With rVV10, we obtain for Fe3Si (Fm-3m) a ΔE_f of -0.3 eV per atom. Experimentally, Fe3Si (Fm-3m) has a formation enthalpy of -93.8 kJ/mol (298 K).
Calculations on Heusler Ni₂MnIn with revPBE yield a ΔE_f of -0.1 eV per atom. Experiment gives it a formation enthalpy of -97.99 kJ/mol (298 K, direct reaction calorimetry).
Calculations on CeRhIn5 (P4/mmm) with PBE+D3 yield a ΔE_f of -0.4 eV per atom.
With r²SCAN+rVV10, we obtain for NaCaB5O6(OH)6·5H2O (P-1) a ΔE_f of -1.8 eV per atom.
With LDA, we obtain for cesium silver indium chloride double perovskite (No. 225) a ΔE_f of -1.6 eV per atom.
Calculations on La₃Ni (No. 62) with rev-vdW-DF2 yield a ΔE_f of -0.2 eV per atom. Experiment gives it a formation enthalpy of -52.1 kJ/mol.
Calculations on K₂SO₄ (potassium sulphate) (No. 62) with HSE06 yield a ΔE_f of -1.9 eV per atom. Experimentally, it has a formation enthalpy of -342.66 kcal/mol (II, 298 K).
Calculations on demicheleite-(Cl) (bismuth sulfide chloride) (No. 62) with PBEsol yield a ΔE_f of -0.7 eV per atom. Experiment gives it a formation enthalpy of -207.5 kJ/mol, or -0.7169 eV/atom (powder, 298 K, decomposition pressure measurements).
With BLYP, we obtain for ErAu2 (I4/mmm) a ΔE_f of -1.0 eV per atom.
Calculations on KInSe₂ (No. 15) with vdW-DF2 (remark: it relaxed far from the starting structure) yield a ΔE_f of -1.0 eV per atom.
Calculations on K3SmAs2S8 (C2/c) with r²SCAN+D3 yield a ΔE_f of -1.1 eV per atom.
Calculations on fluorite urania with r²SCAN, corrected for spin-orbit coupling yield a ΔE_f of -3.7 eV per atom. Experiment gives UO2 (Fm-3m) a formation enthalpy of -1085 kJ/mol (cubic, 298 K).